Simulation summary

According to PBE0, trigonal GeSi3O8 (P321, No. 150) has a computed energy band gap of 7.47 eV.
According to HSE03, rhombohedral zinc thallium gallium oxide ZnTlGaO4 (R3m, No. 160) (ε_[11-20] = -2%, uniaxial) has a computed smallest direct gap of 1.533 eV.
At the PBEsol level, Nb3CO2 (P-3m1) shows a DOS within ~0.2 eV of EF of 0.383 states/eV per atom.
Experimentally, MnAlGe (P4/nmm) has a volume of 15.15 Å³/atom (diffraction). According to PBEsol, Cu2Sb-type MnAlGe (P4/nmm, No. 129) has a volume per atom of 14.4 Å³ per atom.
According to MS2, tetragonal calcium iron oxide CaFe2O4 (I41/amd, No. 141) (remark: doubtful) has a hole conductivity effective mass (directional harmonic mean) of 3.679 m₀.
At the PBEsol level, CrFeCN (P3m1) (-2.4% biaxial strain in the (0001) plane, other dimensions held) shows a DOS within ~0.2 eV of EF of 0.656 states/eV per atom, a mean carrier speed at the Fermi energy of 2.425 10⁵ m/s, a spin polarization P close to the Fermi level of -24.10 % and a highest spin magnetic moment among all atomic sites of 1.077 μ_B.
At the PET-OMat-S+D3(BJ) (machine-learned potential) level, cinnabar HgTe ((0001)-plane biaxial strain: +1%) shows a lowest optical phonon frequency at Γ (imaginary shown as negative) of 22.25 cm⁻¹.
At the r2SCAN level, B2 ScAg shows a DOS within ~0.2 eV of EF of 0.729 states/eV per atom.
At the LDA level, rhombohedral lithium niobium osmium selenide Li2NbOsSe6 (R3, No. 146) shows a theoretical density of 6.671 g/cm^3, an average nearest-neighbor distance of 2.463 Å, a cell parameter a of 6.401 Å, a cell length c of 16.23 Å and a mean distance d_avg of the 3 nearest atoms from the Se site of 2.488 Å.
According to r2SCAN, rhombohedral magnesium mercury sulfide MgHgS2 (R3m, No. 160) ((0001)-plane biaxial strain: -1.2%) has a computed energy band gap of 1.19 eV.
At the LAK level, Sc3InN4 (C2/m) (at 6 GPa) shows a computed smallest direct gap of 1.943 eV.
According to PBEsol, a sheet of In2SeS (ε_biax = +1.5% in plane) (remark: doubtful) has an electron affinity (EA) of 4.62 eV.